At the PBEsol level, a neutral Te-on-Y antisite (next to 3 Se and 3 Te) in Y8ZnTe4Se3 (R-3m) (32-atom cell, from the pure elements) shows a defect formation enthalpy ΔHf of 2.63 eV.
At the r2SCAN+SOC level, the NbTi2C3 (10-10) surface (P-3m1) (13.3 Å film) shows a work function Φ of 4.04 eV.
At the r2SCAN level, the (100) surface of PbSn2Te3 (Immm) (9.0 Å film) shows a mean distance to the closest neighbouring atom of 2.998 Å, a slab thickness between the outermost nuclei of 7.008 Å and a minimum interatomic distance of 2.967 Å.
According to LDA, As substituting for Ga in Ta2GaC MAX phase (P63/mmc) (1 in 8) has a D(E) averaged from about 0.4 eV below to about 0.4 eV above EF of 0.394 states/eV per atom.
At the N12 level, the CaPt2AlSi (100) surface (P4/nmm) (16.5 Å film) shows a work function Φ of 3.56 eV.
According to PBEsol, Fe_Co (site 4 of 4) in Nb2Co8NiAl (P3m1) (1 in 24) has a substitution energy E_sub of 0.04 eV.
According to r2SCAN, Rh_Al^0 in Ti2RhPtCu2Al2 (P-4m2) (32-atom cell, from the pure elements) has a defect formation enthalpy ΔHf of 1.32 eV.
According to optB88-vdW, Mg substituting for Zn in BaSrPd2Zn2 (P-3m1) (1 in 8) has a D(E) averaged from about 0.4 eV below to about 0.4 eV above EF of 0.415 states/eV per atom.
At the SevenNet-0 (machine-learned potential) level, Fe6Co4PdNi (P4mm) (remark: doubtful: it relaxed to a cell whose proportions differ from the given one's by over 8%) shows a bulk modulus B of 108 GPa.
At the HSE12 level, a sheet of CdHgTe2 (P21/c) (1 layer) shows an EA of 3.74 eV.
According to PBEsol, KTl2AgH4 (Imm2) (remark: doubtful: two programs disagree under PBEsol) has a refractive index at 589 nm of 3.951.
According to r2SCAN, Mn2Co5 (C2/m) has a net magnetic moment μ of 2.26 μB/atom.
At the PBEsol level, the Co3Cu (110) surface (P4/mmm) (3.5 Å film) shows a work function Φ of 4.83 eV.
According to HSE06, In_Pd in FePd2Ni7 (P2/m) (1 in 6) (remark: doubtful: the cells may be in different spin or electronic states, so their differences needn't come from the stated change) has a net μ_spin per cell of 29.78 Bohr magnetons.
According to PET-OMat-S (machine-learned potential), Cu3AsTe4 (Pmn21) (remark: without LO-TO splitting) has a highest optical phonon frequency at Γ of 181 1/cm.
At the N12-SX level, S_i^0 in Hf3TiS4Se4 (P-3m1) (36-atom cell) shows a calculated largest spacing between adjacent energy levels near the Fermi level of 0.527 eV and a calculated highest occupied to lowest unoccupied eigenvalue gap of 0.527 eV.
At the HSE06 level, a (010) film of CaInBr3 (about 14 Å thick, with Ag for the outermost In) shows an E_vac − E_VBM of 6.56 eV.
According to MACE-MPA-0 (machine-learned potential), a neutral Cu-on-Ga antisite in Ta4CuGa (P4/mcc) (24-atom cell, from the pure elements) has a defect formation enthalpy ΔHf of 1.02 eV.
At the OFR2 level, Mo substituting for Al in Pt3Al (Pm-3m) (1 in 8) (remark: doubtful: it includes the strain energy of another functional's geometry) shows a substitution energy E_sub of 1.39 eV.
In the lab, undoped LiO (P63/mmc) shows an optical gap of 3.0 eV (powder, 295 K, UV/Vis diffuse reflectance). At the LDA level, Hf_Li (site 2 of 2) in hexagonal dilithium peroxide (P63/mmc) (1 in 16) shows a calculated largest spacing between adjacent energy levels near the Fermi level of 2.266 eV and a calculated highest occupied to lowest unoccupied eigenvalue gap of 0.000 eV.
At the optB88-vdW level, the (101) surface of Hf3Ge2 (P4/mbm) (6.5 Å film) shows a work function Φ of 3.88 eV.
According to r2SCAN, Al substituting for Zn in Fr2ZnSe2 (Ibam) (1 in 6) has a substitution energy E_sub of 0.86 eV.
According to HSE06, the Cd3STe2 (11-20) surface (P3m1) (4.4 Å film) has a calculated electronic band gap of 2.85 eV.
At the PBEsol level, W_Cu in 2H-YCuO2 (1 in 8) shows a substitution energy E_sub of 3.63 eV.